DFT results

compound	space group	case	lab value	functional	remark	atomic volume [A^3/atom]
CsAuF6	R-3m	-1% biaxial strain in the (0001) plane	-	r2SCAN+SOC	-	18.3
Ti2TaZrN4	I4/mmm	-	-	BLYP	-	11.0
PbCd2SeTe2	Cm	-	-	PET-OMAD-S (machine-learned potential)	-	35.3
bismuthinite (bismuth trisulfide)	Pnma	-	volume = 25.35 Å³/atom (diffraction)	HSE06+D3(BJ)	-	23.6
HfSe	P-6m2	-	-	DFT-LDA	-	18.4
ZrNi6Si4	P-6m2	-	-	AM05	-	11.9
BeMgZn2Te4	P-42m	-	-	PBEsol+U+D3(BJ)-ATM	-	26.8
AgSn2	P63/mmc	-	-	DFT (r2SCAN)	-	23.9
Co2NbSi2	I4/mmm	-	-	HSE12s	-	12.3
LaAgMg5	P4/mmm	-	-	HSEsol	-	25.2
BaMgIn3	I-4m2	+1% biaxial strain in the (001) plane	-	PBEsol+D3(BJ)	-	27.4
Zn2STe	P3m1	-1.5% uniaxial strain along [0001]	-	N12	-	23.4
cubic antiperovskite Ca3GeO	-	-	volume = 21.14 Å³/atom (diffraction)	SOGGA11	-	22.5
Ra3Sr3S2O4	P-1	-	-	PET-MAD-S 1.6+D3(BJ) (machine-learned potential)	-	25.6
MnPtF6	R-3	-	volume = 13.30 Å³/atom (diffraction)	DFT (PBEsol)	-	13.8
Sc3AuGa3Si2	P-62m	-	-	PET-OMat-S (machine-learned potential)	-	17.8
Sc3CoAl3Ga2	P-62m	-	-	hybrid DFT (HSE06)	-	17.0
MgZnO2	R3m	at 10 GPa	-	DFT (PBEsol)	-	11.1
TaTi2Co9	P-3m1	-	-	MACE-MPA-0 (machine-learned potential)	-	11.9
In5As2Sb3	Imm2	-3% biaxial strain in the (001) plane	-	DFT (PBEsol)	-	31.0
Sr2IrRuFe2Ge4	C222	-	-	hybrid DFT (HSE06)	doubtful	18.8
CrCoNi2	P4/mmm	-	-	DFT (r2SCAN)	-	10.9
RbMg4P2As	P4/mmm	+3.6% uniaxial strain along [100]	-	hybrid DFT (HSE06)	-	25.9
beta-trisilicon tetranitride	-	+2% uniaxial strain along [0001]	unstrained Si3N4 (P63/m): volume = 10.42 Å³/atom (diffraction)	PET-OMat-S (machine-learned potential)	-	10.7